DFT results

crystal	space group	case	theory	remark	result	observed
O2Sn	I-4, #82	-	PBEsol	without LO-TO splitting	highest Γ-point phonon frequency 802 1/cm	O2Sn (rutile (cassiterite), P42/mnm): highest zone-centre phonon = 773 cm⁻¹ (Raman)
AlCl6Cs2K	Fm-3m, #225	-	PBEsol	-	V/N 29 A^3/atom	-
BrFILa	R3m, #160	-	LDA	-	V/N 27 A^3/atom	-
ordered YSc0.5Ga0.5N2	R3m, #160	-	r2SCAN	-	hole effective mass (harmonic mean over directions) 0.617 m_e	-
MoNTi	P4/nmm, #129	-	PBEsol	-	compression modulus 264 GPa	-
FeZn	Pm-3m, #221	-	r2SCAN	-	V/N 13 A^3/atom	-
Ag2Cu3Ta	P4mm, #99	at a pressure of 16 GPa	EAM (force field)	doubtful: it relaxed to a cell whose proportions differ from the given one's by over 8%; without LO-TO splitting	highest Γ-point phonon frequency 273 1/cm	-
O4ScTa	I4_1/a, #88	-	evGW@r2SCAN	-	theoretical direct gap Eg,dir 6.624 eV	-
Al4N3P	Pmm2, #25	-	PBEsol+D3(BJ)	-	density of electronic states g(E) within roughly 0.2 eV on either side of the Fermi level 0.100 states/eV per atom	-
AlPt2Zn	P4/mmm, #123	-	SevenNet-0 (machine-learned potential)	-	GH 19.22 GPa; Young's modulus E in the Hill approximation 55.65 GPa; maximum phonon frequency at Γ (simulation cell) 286.5 1/cm; Poisson's ratio (Hill) 0.447; speed of sound (longitudinal, polycrystalline) 3.844 km/s; transverse elastic wave velocity in the polycrystal 1.186 km/s	-
LuMgOP	R-3m, #166	-	r2SCAN	-	electron effective mass m* 0.37 m_e	-
Ag2AsGaO4	P-3m1, #164	-	HSE06	-	elastic stiffness c13 89.61 GPa; elastic stiffness c33 370.8 GPa; elastic stiffness c44 12.75 GPa; Poisson's ratio (Hill) 0.376	-
SiC	Imm2	+0.8% biaxial strain in the (100) plane	PET-OMat-S (machine-learned potential)	-	strain energy per atom 2.104 meV per atom; average in-plane stress (σxx + σyy)/2 (tensile > 0) 3.869 GPa	-
Al3NP2	P-4m2	+3% uniaxial strain along [001]	PET-MAD-S 1.6 (machine-learned potential)	-	average lattice thermal conductivity at 300 K 39.17 W/(m K); κL perpendicular to c at 300 K 43.62 W/(m K); lattice thermal conductivity in the c direction at 300 K 30.26 W/(m K); lattice thermal conductivity (κxx + κyy + κzz)/3 at 300 K with one isotope per element 39.17 W/(m K)	-
ordered ZnS0.5Te0.5	P-4m2, #115	-	HSE06	-	theoretical VBM–CBM gap 1.9 eV	ZnS0.5Te0.5 (alloy): band gap = 2.36 eV
AlF2O6ScSe2	Pm, #6	-	r2SCAN+D3(BJ)-ATM	-	hole effective mass (harmonic mean over directions) 2.138 m_e	-
Ag2AlBaS4	I222, #23	-	PBEsol	doubtful	electron-phonon resistivity at 300 K 173 μΩ cm	-
Al3AsNP	P3m1, #156	under biaxial strain of +0.5% in the (11-20) plane	HSE12	-	theoretical VBM–CBM gap 0.4 eV	-
α-C3Mg2	-	strained +6.75% in shear between [001] and [010]	PBEsol	-	lowest optical-branch frequency at the BZ center (negative for an imaginary mode) 102.7 1/cm; mean clamped-ion dielectric constant 5.641; polarization-averaged long-wavelength refractive index 2.375	-
ordered In0.375Ga0.625Se0.625S0.375	P3m1, #156	under biaxial strain of +1.5% in the (0001) plane	HSE06+D3(BJ)	without LO-TO splitting	highest Γ-point phonon frequency 322 1/cm	-
Be2CdS5Zn2	R3m, #160	under biaxial strain of +1% in the (11-20) plane	r2SCAN	-	strain energy per atom 1.798 meV per atom; average in-plane stress (σxx + σyy)/2 (tensile > 0) 1.541 GPa	-
InO8W2Y	P-3m1, #164	-	LDA	doubtful: it includes the strain energy of another functional's geometry	E_form -2.5 eV/atom	-
MoN2	P63/mmc	+2.4% uniaxial strain along [1-100], other dimensions held	PET-OMat-S (machine-learned potential)	-	strain energy per atom 9.311 meV per atom; σ (uniaxial, tension positive) 13.37 GPa	-
S	P3_221, #154	-0.75% uniaxial strain parallel to [0001]	HSE06+D3	-	average transverse strain 0.126 %	-